{"formula": "KCo2As2", "sg": "I4/mmm, No. 139", "xc": "SG4", "average DOS within approximately ±0.2 eV of the Fermi level [states/eV per atom]": 0.445}
{"formula": "A15 V3Ir", "case": "uniaxial [001] strain of +3%, laterally clamped", "xc": "hybrid DFT (HSE06)", "average DOS within approximately ±0.2 eV of the Fermi level [states/eV per atom]": 0.341, "E_strain [meV atom⁻¹]": 18.40, "uniaxial normal stress (compression negative) [GPa]": 14.38}
{"formula": "ScHf3Ta2", "sg": "P-62m, No. 189", "xc": "rMS-RPBEl", "average DOS within approximately ±0.2 eV of the Fermi level [states/eV per atom]": 1.186}
{"formula": "TaMn4Ru", "sg": "F-43m, No. 216", "xc": "WC", "average DOS within approximately ±0.2 eV of the Fermi level [states/eV per atom]": 0.962}
{"formula": "Si4GeC3", "sg": "P-43m, No. 215", "case": "biaxial ε∥ = +1.6%, (001) plane", "xc": "rMS-RPBEl", "average DOS within approximately ±0.2 eV of the Fermi level [states/eV per atom]": 0.136, "E_strain [meV atom⁻¹]": 5.727, "direction-averaged in-plane stress σip (positive for tension) [GPa]": 4.576}
{"formula": "CoIn", "sg": "Pm-3m, No. 221", "xc": "LAK", "average DOS within approximately ±0.2 eV of the Fermi level [states/eV per atom]": 1.020, "average electron speed at the Fermi level [10⁵ m/s]": 3.498, "spin polarisation of the electronic states near the Fermi level [%]": -72.39, "max. atomic spin moment ms [μB]": 1.430}
{"formula": "SmSb2O4Br", "sg": "P4/mmm, No. 123", "xc": "DFT-PBEsol", "average DOS within approximately ±0.2 eV of the Fermi level [states/eV per atom]": 0.767, "spin polarisation of the electronic states near the Fermi level [%]": 99.95, "GH [GPa]": 43.65, "modulus of elasticity (Hill average) [GPa]": 110.1, "single-crystal elastic constant C11 [GPa]": 172.8, "single-crystal elastic constant C12 [GPa]": 94.24}
{"formula": "La2PtAl", "sg": "Amm2, No. 38", "xc": "DFT (r2SCAN)", "average DOS within approximately ±0.2 eV of the Fermi level [states/eV per atom]": 1.109, "average electron speed at the Fermi level [10⁵ m/s]": 2.430, "intraband plasma frequency ωp (isotropic average) [eV]": 3.011, "directionally averaged resistivity–mean free path product [10⁻¹⁶ Ω m²]": 16.30}
{"formula": "YScAu", "sg": "I4mm, No. 107", "xc": "OFR2", "average DOS within approximately ±0.2 eV of the Fermi level [states/eV per atom]": 1.545, "average electron speed at the Fermi level [10⁵ m/s]": 2.220}
{"formula": "vanadium diphosphide", "sg": "C2/m, No. 12", "xc": "DFT-PBEsol", "average DOS within approximately ±0.2 eV of the Fermi level [states/eV per atom]": 0.172, "GH [GPa]": 131.9, "modulus of elasticity (Hill average) [GPa]": 313.7, "polycrystalline Poisson's ratio ν (Hill average)": 0.189, "vL (polycrystal) [km/s]": 8.545, "speed of sound (shear waves, polycrystal) [km/s]": 5.290}
{"formula": "ScZrV2Bi2", "sg": "I4mm", "xc": "hybrid DFT (HSE06)", "average DOS within approximately ±0.2 eV of the Fermi level [states/eV per atom]": 0.478}
{"formula": "ZrAuCd2", "sg": "P4/mmm", "case": "on the lattice of ZrAuIn2", "xc": "SCAN", "average DOS within approximately ±0.2 eV of the Fermi level [states/eV per atom]": 0.873, "average electron speed at the Fermi level [10⁵ m/s]": 4.359}
{"formula": "SrMgAg5", "sg": "I-4m2, No. 119", "xc": "r²SCAN+D3(BJ)-ATM", "average DOS within approximately ±0.2 eV of the Fermi level [states/eV per atom]": 0.369}
{"formula": "NiSi2", "sg": "Fm-3m", "case": "+2% biaxial strain in the (001) plane", "measured": "unstrained NiSi2 (Fm-3m): plasma energy = 4.6 eV (Drude fit to optical constants); unstrained NiSi2 (Fm-3m): plasma energy = 4.6 eV", "xc": "DFT (LDA)", "average DOS within approximately ±0.2 eV of the Fermi level [states/eV per atom]": 0.294, "average electron speed at the Fermi level [10⁵ m/s]": 6.670, "intraband plasma frequency ωp (isotropic average) [eV]": 5.680, "ħω_p,ab [eV]": 5.809, "Drude plasma frequency for light polarized along c [eV]": 5.412, "directionally averaged resistivity–mean free path product [10⁻¹⁶ Ω m²]": 12.47}
{"formula": "In4NP2As", "sg": "R3m, No. 160", "case": "at a pressure of 6 GPa", "xc": "DFT (LDA)", "average DOS within approximately ±0.2 eV of the Fermi level [states/eV per atom]": 0.081}
{"formula": "rhombohedral antimony", "case": "+1% (11-20) biaxial strain, out-of-plane dimension fixed", "xc": "DFT-PBEsol", "remark": "doubtful: the k-mesh, or the interpolation on it, may be too coarse", "average DOS within approximately ±0.2 eV of the Fermi level [states/eV per atom]": 0.067}
{"formula": "Ti2RuAl5", "sg": "Cmmm", "xc": "mBEEF", "average DOS within approximately ±0.2 eV of the Fermi level [states/eV per atom]": 0.615}
{"formula": "Lu3GaN", "sg": "Pm-3m, No. 221", "xc": "DFT (r2SCAN)", "average DOS within approximately ±0.2 eV of the Fermi level [states/eV per atom]": 0.348, "intraband plasma frequency ωp (isotropic average) [eV]": 3.512, "directionally averaged resistivity–mean free path product [10⁻¹⁶ Ω m²]": 20.57}
{"formula": "MgCdZn2", "sg": "I4/mmm, No. 139", "xc": "BEEF-vdW", "average DOS within approximately ±0.2 eV of the Fermi level [states/eV per atom]": 0.351}
{"formula": "CaY2Ru", "sg": "P4/mmm, No. 123", "xc": "rMS-RPBEl", "average DOS within approximately ±0.2 eV of the Fermi level [states/eV per atom]": 0.679}
{"formula": "BaMgAg2Al2", "sg": "P-3m1", "xc": "r²SCAN-L", "average DOS within approximately ±0.2 eV of the Fermi level [states/eV per atom]": 0.469}
{"formula": "L21 TiCo2Al", "case": "+3.6% (001) biaxial strain, out-of-plane dimension fixed", "measured": "unstrained TiCo2Al (Fm-3m): ordered moment = 0.35 μB (for Co)", "xc": "BLYP", "average DOS within approximately ±0.2 eV of the Fermi level [states/eV per atom]": 0.448, "average electron speed at the Fermi level [10⁵ m/s]": 2.994, "spin polarisation of the electronic states near the Fermi level [%]": 90.45, "max. atomic spin moment ms [μB]": 0.652, "E_strain [meV atom⁻¹]": 34.61, "direction-averaged in-plane stress σip (positive for tension) [GPa]": 11.20}
{"formula": "Cd4Bi", "sg": "P-3m1, No. 164", "xc": "hybrid DFT (HSE06)", "average DOS within approximately ±0.2 eV of the Fermi level [states/eV per atom]": 0.350}
{"formula": "gamma-iron disilicide", "case": "biaxial ε∥ = +2.4%, (001) plane", "xc": "GW (G0W0 from PBEsol)", "average DOS within approximately ±0.2 eV of the Fermi level [states/eV per atom]": 0.919, "average electron speed at the Fermi level [10⁵ m/s]": 3.913}
{"formula": "Mo6RhNi", "sg": "Pm-3, No. 200", "xc": "DFT-PBEsol", "average DOS within approximately ±0.2 eV of the Fermi level [states/eV per atom]": 1.199, "GH [GPa]": 103.2, "modulus of elasticity (Hill average) [GPa]": 275.5, "single-crystal elastic constant C11 [GPa]": 510.3, "single-crystal elastic constant C12 [GPa]": 160.7, "single-crystal elastic constant C44 [GPa]": 71.52}
{"formula": "Nb2In", "sg": "I4/mmm", "xc": "DFT (r2SCAN)", "average DOS within approximately ±0.2 eV of the Fermi level [states/eV per atom]": 0.742, "average electron speed at the Fermi level [10⁵ m/s]": 3.738}
{"formula": "TiAs", "sg": "P-6m2", "xc": "HSE12s", "average DOS within approximately ±0.2 eV of the Fermi level [states/eV per atom]": 0.201, "spin polarisation of the electronic states near the Fermi level [%]": 28.21, "max. atomic spin moment ms [μB]": 0.738}
{"formula": "Li2CuBi", "sg": "Cmcm", "xc": "DFT-PBEsol", "average DOS within approximately ±0.2 eV of the Fermi level [states/eV per atom]": 0.064, "GH [GPa]": 18.59, "modulus of elasticity (Hill average) [GPa]": 47.03, "polycrystalline Poisson's ratio ν (Hill average)": 0.265, "vL (polycrystal) [km/s]": 3.063, "speed of sound (shear waves, polycrystal) [km/s]": 1.732}
{"formula": "WMoRh2", "sg": "Pmm2", "xc": "TM", "average DOS within approximately ±0.2 eV of the Fermi level [states/eV per atom]": 0.759}
{"formula": "TiCu4Al", "sg": "Cmmm, No. 65", "xc": "r²SCAN+SOC", "average DOS within approximately ±0.2 eV of the Fermi level [states/eV per atom]": 0.289}
{"formula": "molybdenum", "sg": "Fddd, No. 70", "xc": "LAK", "average DOS within approximately ±0.2 eV of the Fermi level [states/eV per atom]": 0.653, "average electron speed at the Fermi level [10⁵ m/s]": 5.183}
{"formula": "MgYRhCu", "sg": "F-43m, No. 216", "xc": "TM", "average DOS within approximately ±0.2 eV of the Fermi level [states/eV per atom]": 0.620, "average electron speed at the Fermi level [10⁵ m/s]": 5.440}